Computed values

δ-dinickel silicide, uniaxial strain ε = +1% along [010] by r2SCAN meta-GGA -> electronic density of states near the Fermi level (within about 0.4 eV) 0.399 states/eV per atom, strain energy 0.868 meV per atom, longitudinal stress in uniaxial tension (+) or compression (−) 2.414 GPa
cobalt oxyfluoride [P4$_{1}$2$_{1}$2], fixed TiOF cell by DFT (PBEsol) -> electronic density of states near the Fermi level (within about 0.4 eV) 0.961 states/eV per atom, degree of spin polarisation around E$_{F}$ -38.59 %, largest single-site spin moment (m$_{max}$) 1.629 μ_B
Ti$_{3}$Nb$_{4}$N$_{7}$ [R$\bar{3}$m], at 3 GPa by GAM -> electronic density of states near the Fermi level (within about 0.4 eV) 0.467 states/eV per atom
LiZrCoPb [P42/mmc] by r2SCAN meta-GGA -> electronic density of states near the Fermi level (within about 0.4 eV) 0.329 states/eV per atom, degree of spin polarisation around E$_{F}$ -23.35 %, largest single-site spin moment (m$_{max}$) 1.196 μ_B, energy relative to the F$\bar{4}$3m ordering 152.4 meV per atom
Pt$_{5}$Al$_{7}$ [Amm2], fixed Ag$_{5}$Al$_{7}$ cell by DFT (PBEsol) -> electronic density of states near the Fermi level (within about 0.4 eV) 0.405 states/eV per atom
Ba$_{2}$Mg$_{4}$Ni$_{2}$ZnCd [P4mm] by HSE06 hybrid DFT (remark: doubtful) -> electronic density of states near the Fermi level (within about 0.4 eV) 0.530 states/eV per atom
MgZn$_{2}$Se$_{3}$ [P$\bar{3}$m1] by vdW-DF-cx -> electronic density of states near the Fermi level (within about 0.4 eV) 0.251 states/eV per atom
WSnSSe2Te [P3m1] by rev-vdW-DF2 -> electronic density of states near the Fermi level (within about 0.4 eV) 0.265 states/eV per atom
C12H16NiO2Te8 [P-1] by HISS -> electronic density of states near the Fermi level (within about 0.4 eV) 0.124 states/eV per atom
Sc8TeSe3 [I4mm] by r2SCAN meta-GGA -> electronic density of states near the Fermi level (within about 0.4 eV) 0.753 states/eV per atom
Nb2CoIrNi8 [P-4m2], -0.8% uniaxial strain along [100] by DFT (PBEsol) -> electronic density of states near the Fermi level (within about 0.4 eV) 1.087 states/eV per atom, degree of spin polarisation around E$_{F}$ -27.04 %, largest single-site spin moment (m$_{max}$) 1.436 μ_B, strain energy 0.832 meV per atom, longitudinal stress in uniaxial tension (+) or compression (−) -2.652 GPa
Mn2Cu9Sb [P4/mmm], at 3 GPa by OFR2 -> electronic density of states near the Fermi level (within about 0.4 eV) 0.452 states/eV per atom, degree of spin polarisation around E$_{F}$ -39.03 %, largest single-site spin moment (m$_{max}$) 3.794 μ_B
WAlO4 [P21/c] by r2SCAN meta-GGA -> electronic density of states near the Fermi level (within about 0.4 eV) 0.461 states/eV per atom
chromium titanium aluminum carbide [P6$_{3}$/mmc], at 10 GPa by r2SCAN meta-GGA -> electronic density of states near the Fermi level (within about 0.4 eV) 0.512 states/eV per atom, degree of spin polarisation around E$_{F}$ 32.49 %, largest single-site spin moment (m$_{max}$) 1.589 μ_B
Ag$_{3}$Te$_{6}$BrCl$_{2}$ [P1], at 6 GPa by HSE03 (remark: doubtful: the average over energy may be far from the value at the Fermi level itself, and can even change the other way) -> electronic density of states near the Fermi level (within about 0.4 eV) 0.171 states/eV per atom
Hf2NbNi4Ge4 [Immm] by r2SCAN meta-GGA -> electronic density of states near the Fermi level (within about 0.4 eV) 0.473 states/eV per atom
Zr3Sc3Rh4In6 [Amm2], at 8 GPa by SCAN+rVV10 -> electronic density of states near the Fermi level (within about 0.4 eV) 0.510 states/eV per atom
VMo$_{3}$S$_{7}$Se [Cm], uniaxial strain ε = -3% along [001] by MGGAC -> electronic density of states near the Fermi level (within about 0.4 eV) 0.295 states/eV per atom
CoPt3 [C2/m], spins 120° spiral by DFT-LDA -> electronic density of states near the Fermi level (within about 0.4 eV) 1.384 states/eV per atom, largest single-site spin moment (m$_{max}$) 1.801 μ_B, total energy relative to the calculation initialised with parallel magnetic moments 53.84 meV per Co atom; vs experimental value: CoPt3 (Pm-3m): ordered moment 1.64 μB (for Co, polarized neutron diffraction)
Pt$_{4}$Se$_{7}$Te [P3m1] by HSEsol -> electronic density of states near the Fermi level (within about 0.4 eV) 0.204 states/eV per atom
IrGa$_{4}$Al [I4/mcm], -2.4% biaxial strain parallel to (001) by HSE06 hybrid DFT -> electronic density of states near the Fermi level (within about 0.4 eV) 0.316 states/eV per atom, strain energy 11.22 meV per atom, average of the two in-plane principal stresses (tension taken as positive) -4.314 GPa
niobium diselenide [P6$_{3}$mc], uniaxial strain ε = -0.5% along [11$\bar{2}$0] by r²SCAN+D3(BJ) -> electronic density of states near the Fermi level (within about 0.4 eV) 0.719 states/eV per atom, strain energy 0.264 meV per atom, longitudinal stress in uniaxial tension (+) or compression (−) -0.664 GPa
MnCo2Al2Ga2 [P-4m2] by DFT (PBEsol) -> electronic density of states near the Fermi level (within about 0.4 eV) 0.642 states/eV per atom, degree of spin polarisation around E$_{F}$ -25.11 %, largest single-site spin moment (m$_{max}$) 1.807 μ_B
MnPt14Sn [P4/mmm] by r2SCAN meta-GGA -> electronic density of states near the Fermi level (within about 0.4 eV) 1.005 states/eV per atom, degree of spin polarisation around E$_{F}$ 1.58 %, largest single-site spin moment (m$_{max}$) 4.199 μ_B